{"formula": "BaNiO3-type BaTiSe3", "case": "-1% uniaxial strain parallel to [0001]", "xc": "rMS-RPBEl", "volume [Å³/atom]": 26.9}
{"formula": "V3WNi3Si5", "sg": "R3m", "xc": "MACE-MPA-0 (machine-learned potential)", "remark": "without LO-TO splitting", "top optical phonon [cm-1]": 373}
{"formula": "FrKLaAgCl6", "sg": "F-43m", "xc": "SCAN", "mean electron mass [m_e]": 0.50}
{"formula": "CdFeC2O6", "sg": "R-3", "xc": "DFT-r2SCAN", "volume [Å³/atom]": 10.5}
{"formula": "CuBiO2", "sg": "P21/m", "case": "-2.25% biaxial strain in the (001) plane", "xc": "DFT (LDA)", "calculated band gap [eV]": 0.83}
{"formula": "Rb2K2AgAuAs2", "sg": "Pm", "xc": "PET-MAD-S 1.6 (machine-learned potential)", "remark": "without LO-TO splitting", "top optical phonon [cm-1]": 218}
{"formula": "Ba2TlO3F", "sg": "P4/nmm", "case": "in the Ba2InO3F lattice", "xc": "DFT-PBEsol", "hole mass (harmonic mean over directions) [m_e]": 0.842}
{"formula": "SrCo2SiGe", "sg": "I4mm", "case": "on the lattice of SrRh2SiGe", "xc": "DFT-PBEsol", "mean distance to the nearest neighbour [Å]": 2.501, "mean distance from the Co site to its 4 nearest neighbours [Å]": 2.319}
{"formula": "Ca3CoO", "sg": "Pm-3m", "case": "spins up-up-down", "xc": "HISS", "net moment [μB/atom]": 0.01}
{"formula": "HfVO4", "sg": "P4/nmm", "xc": "LAK", "net moment [μB/atom]": 0.17}
{"formula": "Pb5CdS3Te3", "sg": "P3m1", "xc": "SevenNet-l3i5 (machine-learned potential)", "volume [Å³/atom]": 29.9}
{"formula": "Hf2Mn3Ga", "sg": "R-3m", "case": "at 20 GPa", "xc": "PET-OMat-S (machine-learned potential)", "volume [Å³/atom]": 13.2}
{"formula": "C14H4S12", "sg": "P21", "case": "-0.8% uniaxial strain parallel to [100]", "xc": "r2SCAN+D4", "calculated band gap [eV]": 1.37}
{"formula": "Pd3Co", "sg": "P63/mmc", "xc": "DFT-r2SCAN", "density of states within about 0.2 eV of the Fermi level [states/eV per atom]": 1.049, "spin polarisation near the Fermi level [%]": -74.50, "largest spin moment on one atom [μB]": 2.279, "experiment": "Pd3Co (alloy, Fm-3m): ordered moment 2 μB (for Co, neutron diffuse scattering)"}
{"formula": "C5H14ClN3", "sg": "P21/c", "case": "at 8 GPa", "xc": "DSH", "calculated smallest direct gap [eV]": 7.617}
{"formula": "Sr2AlTaO6", "sg": "P4/mmm", "case": "P4/mmm order with 33% unlike pairs", "xc": "PET-OMat-S (machine-learned potential)", "volume [Å³/atom]": 12.4}